Computed values

gamma-titanium aluminide [P4/mmm, tetragonal] (under biaxial strain of -1.5% in the (001) plane) was studied in DFT-r2SCAN (remark: without LO-TO splitting), where its highest optical phonon frequency at Γ equals 313 cm⁻¹. zinc-blende aluminum arsenide (-1.2% [110] uniaxial strain) was studied in DFT-PBEsol (remark: without LO-TO splitting), where its highest optical phonon frequency at Γ equals 358 cm⁻¹. Experimentally, unstrained AlAs (zinc blende, F-43m) has a highest zone-centre phonon of 363 cm⁻¹ (Raman). InAuPdSn [P3m1] was studied in DFT-r2SCAN (remark: without LO-TO splitting), where its highest optical phonon frequency at Γ equals 181 cm⁻¹. Within DFT-r2SCAN, alpha-tin (under biaxial strain of +0.5% in the (001) plane) (remark: without LO-TO splitting) is found to have a highest optical phonon frequency at Γ of 188 cm⁻¹. When Sn (diamond cubic (alpha-Sn), Fd-3m) is measured, the highest zone-centre phonon is 198 cm⁻¹ (film, 300 K, Raman spectroscopy). Within PET-OMAD-S (machine-learned potential), smithsonite (zinc carbonate) (remark: without LO-TO splitting) is found to have a highest optical phonon frequency at Γ of 1392 cm⁻¹. When it is measured, the highest zone-centre phonon is 1408 cm⁻¹ (powder, Raman). GaAlP2 [P3m1] was studied in DFT-PBEsol (remark: without LO-TO splitting), where its highest optical phonon frequency at Γ equals 436 cm⁻¹. Within GFN1-xTB (tight binding), In₂GaN₃ [P3̄m1, trigonal] (+3% (0001) biaxial strain, out-of-plane dimension fixed) (remark: without LO-TO splitting) is found to have a highest optical phonon frequency at Γ of 322 cm⁻¹. Within DFT-PBE, yttrium arsenide [Fm3̄m, cubic] (fixed ScAs cell) (remark: without LO-TO splitting) is found to have a highest optical phonon frequency at Γ of 247 cm⁻¹. Within DFT-PBEsol, AgAuSn₂ [P3̄m1, trigonal] (remark: without LO-TO splitting) is found to have a highest optical phonon frequency at Γ of 175 cm⁻¹. Within SevenNet-l3i5 (machine-learned potential), β-magnesium silicide (under biaxial strain of -1.5% in the (001) plane) (remark: without LO-TO splitting) is found to have a highest optical phonon frequency at Γ of 209 cm⁻¹. When unstrained Mg2Si (Fm-3m) is measured, the highest zone-centre phonon is 267 cm⁻¹ (at 300 K). AlNi [R3̄m, rhombohedral] was studied in PET-OMAD-S (machine-learned potential) (remark: without LO-TO splitting), where its highest optical phonon frequency at Γ equals 339 cm⁻¹. K2MgI4 [I4/mmm] was studied in DFT-PBEsol (remark: without LO-TO splitting), where its highest optical phonon frequency at Γ equals 197 cm⁻¹. lithium indium oxide [I4₁/amd, tetragonal] (under biaxial strain of -1% in the (001) plane) was studied in DFT-PBEsol (remark: without LO-TO splitting), where its highest optical phonon frequency at Γ equals 572 cm⁻¹. IrRhCu2 [P3m1] was studied in DFT-PBEsol (remark: without LO-TO splitting), where its highest optical phonon frequency at Γ equals 257 cm⁻¹. Within DFT-PBEsol, half-Heusler MgPtSb (remark: without LO-TO splitting) is found to have a highest optical phonon frequency at Γ of 240 cm⁻¹. Within PET-OMAD-S (machine-learned potential), chalcopyrite-type zinc tin antimonide (remark: without LO-TO splitting) is found to have a highest optical phonon frequency at Γ of 203 cm⁻¹.